First-principles data

compound	space group	case	theory	remark	result	experimental value
GaAlBN3	Amm2, no. 38	-	rVV10	-	volume per atom 12.3 Å³ per atom	-
h-tungstia	P6/mmm, no. 191	-	PET-OMAD-S (machine-learned potential)	-	Hill-averaged shear modulus GH 111.2 GPa; E_Hill 275.7 GPa; E − E(P4/nmm) 20.18 meV/atom	-
zirconium disulphide	-	freestanding sheet	PBE	-	unit cell dimension a 3.679 angstrom; avg. NN distance rNN 2.571 angstrom; thickness excluding van der Waals radii 2.897 angstrom; shortest center-to-vertex distance in the Zr coordination polyhedron 2.571 angstrom; longest center-to-vertex distance in the Zr coordination polyhedron 2.571 angstrom	-
MnFe2Si	Fm-3m, no. 225	-1.2% axial strain in the [111] direction	PBEsol	-	volume per atom 10.4 Å³ per atom	unstrained MnFe2Si (Fm-3m): volume 10.92 Å³/atom (diffraction)
Ge2BiGa3S8	C222, no. 21	cell parameters taken from Ge2BiSb3S8	PBE	-	avg. NN distance rNN 2.454 angstrom; avg. NN distance at the Ga site (6 neighbors) 2.619 angstrom	-
KScZr2O6	Pmm2, no. 25	-	LAK	-	calculated minimum direct energy gap 4.404 eV	-
MnGa4	Im-3m, no. 229	-	LDA	-	largest atomic spin magnetic moment 0.719 μ_B	ordered moment 0.8 μB (cubic PtHg4 type, for Mn, 1.5 K, neutron powder diffraction)
NbCrB7C	Pm	-	LDA	-	calculated bandgap 0.00 eV	-
CrMoC2	P4/mmm, no. 123	-	PBE	-	volumetric mass density 7.332 g cm⁻³; avg. NN distance rNN 2.117 angstrom; unit cell dimension a 3.033 angstrom; cell parameter along the c axis 4.233 angstrom; avg. NN distance at the Cr site (6 neighbors) 2.135 angstrom	-
Sr2TiHfO6	Fm-3m, no. 225	-	PBEsol	-	volume per atom 12.7 Å³ per atom	-
LaNi4Ga	P-6m2, no. 187	-	PBEsol	-	E_f -0.42 eV/atom	-
TiSnSe4	-	freestanding sheet	PW91	doubtful	electronic DOS in a window of about ±0.2 eV centered on the Fermi energy 0.212 states/eV per atom	-
MoRu2Al	Fm-3m, no. 225	-	LDA	-	electronic DOS in a window of about ±0.2 eV centered on the Fermi energy 0.878 states/eV per atom; Fermi-surface average of vF 2.596 10⁵ m/s; Hill-averaged shear modulus GH 100.3 GPa; E_Hill 268.7 GPa; second-order elastic constant C11 379.5 GPa; second-order elastic constant C12 228.5 GPa	-
carborundum	P-6m2, no. 187	-	PET-OMat-S (machine-learned potential)	-	E − E(Cm) 567.4 meV/atom	-
GaAl2B3N6	Cm	-0.75% uniaxial strain along [010]	SevenNet-l3i5+D3(BJ) (machine-learned potential)	-	strain energy Es 0.716 meV/atom; axial stress under uniaxial loading (tensile positive) -3.564 GPa	-
scandium oxysulphide	P6_3/mmc, no. 194	+0.5% axial strain in the [1-100] direction	PBE	-	mh* (harmonic average over directions) 0.878 m0	-
LaY2LuO6	P3m1	-	PBEsol	-	volume per atom 13.6 Å³ per atom	-
Fe2Ni5	R-3m, no. 166	+1.5% biaxial strain parallel to (11-20), zero out-of-plane strain	PBEsol	-	electronic DOS in a window of about ±0.2 eV centered on the Fermi energy 1.356 states/eV per atom; spin polarization near the Fermi level -63.65 %; largest atomic spin magnetic moment 2.465 μ_B; strain energy Es 6.835 meV/atom; mean biaxial stress (tension positive) 6.775 GPa	-
Al5PAs4	R3m	-	revTPSS	-	calculated minimum direct energy gap 2.294 eV	-
BaCaTi2O6	Pmm2, no. 25	-	PBE	doubtful: it includes the strain energy of another functional's geometry	E_f -3.10 eV/atom	-
Ba2Ca3As2O2	I4/mmm, no. 139	-	PBE	-	mh* (harmonic average over directions) 0.856 m0	-
Zr2Mo3C3Sn2	P3m1, no. 156	cell parameters taken from Ge2Mo3C3Sn2	WC	-	electronic DOS in a window of about ±0.2 eV centered on the Fermi energy 0.666 states/eV per atom	-
zirconium(IV) carbide	R3m, no. 160	-	LDA	-	calculated minimum direct energy gap 0.701 eV	-
MgSnO2I2	Pmm2, no. 25	cell parameters taken from MgGeO2I2	LDA	-	electronic DOS in a window of about ±0.2 eV centered on the Fermi energy 0.266 states/eV per atom	-